compound  space group  system  expt.  theory  remark  result
GeSiO4  P21/c  -  -  GGA-PBEsol  doubtful  mh* (harmonic average over directions) 1.316 mₑ
monoclinic Ag5Au3  Pm, no. 6  -1% [100] uniaxial strain  -  GGA-PBEsol  -  computed E_gap 0.00 eV
cubic PbY3C  Pm-3m, no. 221  -  -  PET-MAD-S 1.6 (machine-learned potential)  -  V/N 23.7 Å³/atom
monoclinic Ni2GeSi  P2_1/m, no. 11  -  -  GGA-PBEsol  -  minimum first-shell distance around Ge 2.327 Å; distance from germanium to the furthest atom in its first coordination sphere 2.779 Å
hexagonal-diamond Ge  P63/mmc  +3.6% biaxial strain in the (0001) plane  unstrained Ge (Fd-3m): volume 22.63 Å³/atom (298 K, diffraction)  Tersoff (force field)  -  V/N 24.0 Å³/atom
monoclinic NiCo2PdO4  P2/m, no. 10  biaxially strained by -2.25% in the (100) plane  -  GGA-PBE  -  V/N 9.9 Å³/atom
trigonal AlScYN3  P3m1, no. 156  -  -  GGA-PBEsol  doubtful: the gap is so narrow that the bands may be inverted  conduction-band effective mass 0.27 mₑ
HfTiN  Cmmm  -1.5% uniaxial strain along [100]  -  SCAN  -  mean density of states in a window of roughly ±0.2 eV centred on EF 0.437 states/eV per atom